DFT results

DFT-PBEsol gives pre-perovskite PbTiO3 [I4/m] (-1% biaxial strain in the (110) plane) a conduction-band effective mass of 1.05 m0.
DFT-PBE predicts that merenskyite (PdTe2) (at 1.5 GPa) has an ab-plane ρ × λ of 12.44 10⁻¹⁶ Ω m² and a ρλ figure of merit for c-axis transport of 14.13 10⁻¹⁶ Ω m².
SevenNet-l3i5+D3(BJ) (machine-learned potential) gives TiO2-II [Pbcn] (-0.5% uniaxial strain along [001]) a cell volume per atom of 10 Å³/atom. As measured, unstrained TiO2 (P42/mnm) has a volume of 10.39 Å³/atom (300 K, diffraction).
SevenNet-l3i5 (machine-learned potential) predicts that palladium platinum silicide (PdPt2Si3) [P4mm, No. 99] has a modulus of rigidity (Hill average) of 21.93 GPa, a polycrystalline Young's modulus (Hill) of 63.28 GPa, a c11 of 178.4 GPa, a c12 of 174.3 GPa, a c13 of 169.4 GPa and a c33 of 331.2 GPa.
DFT (r2SCAN) gives barium strontium lead oxide (Ba2SrPb3O9) [Cmmm, No. 65] (remark: doubtful) a DOS within ~0.4 eV of EF of 0.068 states/eV per atom.
DFT-PBEsol gives AgCuSn2 [P-3m1] (remark: doubtful) a c-axis length of 15.85 Å.
DFT (r2SCAN) predicts that Sc4AlN5 [Immm] (+4.5% biaxial strain in the (001) plane) has a unit-cell parameter a of 3.254 Å, a b-axis length of 4.660 Å, a c-axis length of 15.32 Å, a D_calc of 3.958 g/cc, a mean nearest-neighbour distance of 2.214 Å and a shortest bond length from Al to its first coordination sphere of 2.161 Å.
SevenNet-0 (machine-learned potential) predicts that intermetallic RuAgCuIn [Pmmm, No. 47] has an incompressibility of 129 GPa.